First-principles data

DSH run on trigonal SrGeSO6 (space group #149) finished: calculated Eg = 7.72 eV
HSE run on monoclinic InPdSr (space group #12) finished: average volume per atom = 26.0 Å³ per atom
GGA-PBEsol run on Ru5Ag3 (space group Amm2) finished: ΘD (elastic) = 275.3 K
DFT-LDA run on tetragonal Ga2ZnPdY (space group #119) finished: formation enthalpy = -0.67 eV per atom
r²SCAN run on cubic nickel orthogermanate (Ni2GeO4) (space group #227) finished: formation enthalpy = -1.50 eV per atom
LAK run on Sc6Sn2C (space group Fm-3m), on the lattice of Sc6Sn2O finished: density of states within about 0.2 eV of the Fermi energy = 1.059 states/eV per atom
LC-ωPBE run on BaSrMgAs2 (space group Cmc21) finished: calculated minimum direct band gap = 6.122 eV
r²SCAN run on InGaAl2N4 (space group Amm2) finished: formation enthalpy = -0.92 eV per atom
GGA-PBEsol run on InAl4Sb4P (space group Cm) finished: longitudinal wave speed cL in a polycrystal = 4.649 km s⁻¹, polycrystalline transverse sound velocity = 2.581 km s⁻¹, ΘD (elastic) = 281.7 K
PET-OMat-S+D3(BJ) (machine-learned potential) run on CB4Cl6O (space group R3m), at 3 GPa finished: average volume per atom = 18.0 Å³ per atom [experimental value: CB4Cl6O (R3m) at ambient pressure: volume 22.69 Å³/atom (292 K, diffraction)]
GGA-PBEsol run on HgCd3Se2Te2 (space group Amm2) finished: average volume per atom = 31.2 Å³ per atom
GGA-PBEsol run on tetragonal ordered Na1.5Li0.5O (space group #115) finished: average volume per atom = 12.7 Å³ per atom
r²SCAN run on MgBeGe2As4 (space group I-4) finished: ΘD (elastic) = 349.5 K
r²SCAN run on orthorhombic PbSnCs4Sb4 (space group #23) finished: average volume per atom = 48.9 Å³ per atom
SCAN run on BaRuAs (space group P4/nmm), +2% biaxial strain in the (001) plane finished: density of states within about 0.2 eV of the Fermi energy = 0.599 states/eV per atom
r²SCAN run on monoclinic InBiS3 (space group #11) finished: calculated Eg = 1.61 eV [experimental value: InBiS3 (Pnma): band gap 1.3 eV (film, 500 nm, optical absorption)]
GGA-PBEsol run on delafossite copper(I) ferrite (space group #166) (remark: doubtful: it relaxed to a cell whose proportions differ from the given one's by over 8%; without LO-TO splitting) finished: top zone-centre optical mode = 680 cm^-1 [experimental value: highest zone-centre phonon 692.3 cm⁻¹ (rhombohedral delafossite, single crystal, Raman spectroscopy)]
GGA-PBEsol run on C49 hafnium digermanide, -2% uniaxial strain along [001] finished: average volume per atom = 17.3 Å³ per atom [experimental value: unstrained HfGe2 (Cmcm): volume 18.03 Å³/atom (diffraction)]
GGA-PBEsol run on trigonal ordered Hg0.25Mg0.75Se0.75Te0.25 (space group #156) finished: lowest zone-centre optic mode frequency (negative when imaginary) = 22.59 cm^-1
PET-MAD-S 1.6 (machine-learned potential) run on CdZn3Se3Te (space group R3m), on the lattice of MgZn3Se3Te finished: lowest zone-centre optic mode frequency (negative when imaginary) = 31.18 cm^-1
r2SCAN+rVV10 run on monoclinic CdSbO2F (space group #11) (remark: without LO-TO splitting) finished: top zone-centre optical mode = 683 cm^-1
r2SCAN+D3(BJ) run on Hf2SnSSe5 (space group Cm), +3% uniaxial strain along [010], other dimensions held finished: mean NN distance = 2.630 Å, shortest Hf–neighbor distance in the first coordination shell = 2.538 Å, distance from Hf to its farthest first-shell neighbor = 2.740 Å
GGA-PBEsol run on Ga5N2PSbAs (space group Cm) finished: density of states within about 0.2 eV of the Fermi energy = 0.106 states/eV per atom
WC run on SrAg2Sn2 (space group I4/mmm) (remark: doubtful: it includes the strain energy of another functional's geometry) finished: formation enthalpy = -0.40 eV per atom